Simulation summary

## MgZn2O3 [Cmc21]
DFT-HSE06 results
calculated band gap: 3.41 eV
observed: MgZn2O3 (alloy, P63mc): band gap 3.99 eV (film, optical transmission)

## Mg2C3 [Pnnm]
DFT-HSE06 results
calculated band gap: 2.43 eV

## SnGeTe2 [Pm, monoclinic]
r²SCAN+rVV10 results
calculated band gap: 0.16 eV

## Cd2Ge2As3P [C2]
G0W0 with spin-orbit coupling results
calculated band gap: 0.64 eV

## SrGaAlTe4 [P4/nbm]
DFT-HSE06 results
calculated band gap: 1.56 eV

## KPrMo2O8 [C2/c, monoclinic]
DFT-HSE06 results
remark: 4f levels left out
calculated band gap: 4.84 eV

## AgCuHgGeTe4 [I-4]
DFT-HSE06 results
calculated band gap: 0.22 eV

## Ag2HgSiS4 [Pmn21, orthorhombic]
DFT-HSE06 results
calculated band gap: 1.68 eV

## Li2MgFeSi5O13 [P-1, triclinic]
DFT-HSE06 results
calculated band gap: 3.97 eV

## MgPbP2 [I-42d, tetragonal]
DFT-HSE06 results
calculated band gap: 1.12 eV

## Ca2Ge7O16 [P-4b2, tetragonal]
PBE0 results
calculated band gap: 5.82 eV
observed: optical gap 5.5 eV (powder, diffuse reflectance)

## Ca3SiO5 [P63mc, hexagonal]
GW (G0W0@r²SCAN) results
calculated band gap: 5.27 eV

## Lu2Zr2O7 [C2/m, monoclinic]
DFT-HSE06 results
calculated band gap: 5.81 eV

## Sr4Hf3O10 [I4/mmm, tetragonal]
DFT-HSE06 results
calculated band gap: 5.29 eV

## V4MoMn [P4/mmm, tetragonal]
r²SCAN+rVV10 results
calculated band gap: 0.00 eV

## BaTb2MgO5 [Pnma, orthorhombic]
DFT-HSE06 results
remark: 4f levels left out
calculated band gap: 4.96 eV

## Mg2GeSiN4 [I-4, tetragonal]
DFT-HSE06 results
calculated band gap: 4.78 eV

## InSb7(PO4)8 [Cm, monoclinic]
an optimally tuned hybrid with spin-orbit coupling results
calculated band gap: 5.17 eV

## YB6 [Pm-3m, cubic]
DFT-r2SCAN results
calculated band gap: 0.00 eV

## BiSiTe3 [P-31m, trigonal]
DFT-HSE06 results
calculated band gap: 1.20 eV
observed: BiSiTe3 (R-3): band gap 0.25 eV (infrared absorption edge)

## Cu2Hg3S4 [P21/c, monoclinic]
DFT-HSE06 results
calculated band gap: 1.38 eV

## Zr3Te2S4 [C2/m, monoclinic]
DFT-HSE06 results
calculated band gap: 0.47 eV

## Ag2CuPSe4 [I-4, tetragonal]
r²SCANh results
calculated band gap: 1.32 eV

## PbZn11Mo12O48 [C2]
DFT-HSE06 results
calculated band gap: 3.63 eV